Calculated properties

PBEsol, from the Fermi surface run on BaAg2CuTe3 [C2/m] finished: mean free-carrier plasma frequency ωpl = 3.35 eV
r2SCAN+rVV10, from the Fermi surface run on KCu4P2 [P6_3/mmc] finished: mean free-carrier plasma frequency ωpl = 4.12 eV
r2SCAN+rVV10, from the Fermi surface run on Cs3PtGe4 [P4_2/mcm] finished: mean free-carrier plasma frequency ωpl = 2.28 eV
r2SCAN, from the Fermi surface run on AlHf4N3 [P63/mmc] finished: mean free-carrier plasma frequency ωpl = 3.03 eV
r2SCAN+rVV10, from the Fermi surface run on Y8C3I10 [C2/m] finished: mean free-carrier plasma frequency ωpl = 1.52 eV
r2SCAN+rVV10, from the Fermi surface run on Re2Cu8Al5 [I4/mmm] finished: mean free-carrier plasma frequency ωpl = 5.45 eV
r2SCAN, from the Fermi surface run on 3R-TaS2 finished: mean free-carrier plasma frequency ωpl = 3.04 eV [experimental value: TaS2 (P63/mmc): plasma energy 2.98 eV (roughly, in the basal plane, from the integrated optical conductivity, on a single crystal)]
r2SCAN, from the Fermi surface run on Th2In [I4/mcm] finished: mean free-carrier plasma frequency ωpl = 3.38 eV
r2SCAN, from the Fermi surface run on YRhGe2 [Immm] finished: mean free-carrier plasma frequency ωpl = 3.21 eV
r2SCAN, from the Fermi surface run on Nb2FeC [P6_3/mmc] finished: mean free-carrier plasma frequency ωpl = 3.45 eV
r2SCAN, from the Fermi surface run on beta-MoB [Cmcm] finished: mean free-carrier plasma frequency ωpl = 6.87 eV
r2SCAN, from the Fermi surface run on RhSn2 [Cmce] finished: mean free-carrier plasma frequency ωpl = 3.79 eV
r2SCAN, from the Fermi surface run on Ti5Ru6Sb3 [R3m] finished: mean free-carrier plasma frequency ωpl = 1.06 eV
r2SCAN+rVV10, from the Fermi surface run on NaSc4Se5 [R3m] finished: mean free-carrier plasma frequency ωpl = 2.82 eV
r2SCAN, from the Fermi surface run on Os2BeSi [Fm-3m] finished: mean free-carrier plasma frequency ωpl = 8.93 eV
r2SCAN, from the Fermi surface run on Zr2NbSb [I-42m] finished: mean free-carrier plasma frequency ωpl = 2.02 eV
r2SCAN, from the Fermi surface run on Sr2GeTe [Cmcm] finished: mean free-carrier plasma frequency ωpl = 1.86 eV
r2SCAN+rVV10, from the Fermi surface run on Sc6Nb2C5 [R-3m] finished: mean free-carrier plasma frequency ωpl = 3.23 eV
r2SCAN+rVV10, from the Fermi surface run on Hf3HgN [Cmcm] finished: mean free-carrier plasma frequency ωpl = 3.69 eV
r2SCAN, from the Fermi surface run on NbRe2 [P-3m1] finished: mean free-carrier plasma frequency ωpl = 8.14 eV
r2SCAN, from the Fermi surface run on TaCuGa [Cmcm] finished: mean free-carrier plasma frequency ωpl = 2.55 eV
r2SCAN, from the Fermi surface run on Rh3Sn4 [I41/a] finished: mean free-carrier plasma frequency ωpl = 2.86 eV
r2SCAN+D4, from the Fermi surface run on RhTe3 [Pnnm] finished: mean free-carrier plasma frequency ωpl = 0.50 eV
r2SCAN, from the Fermi surface run on Sc8B2C3 [R-3m] finished: mean free-carrier plasma frequency ωpl = 2.44 eV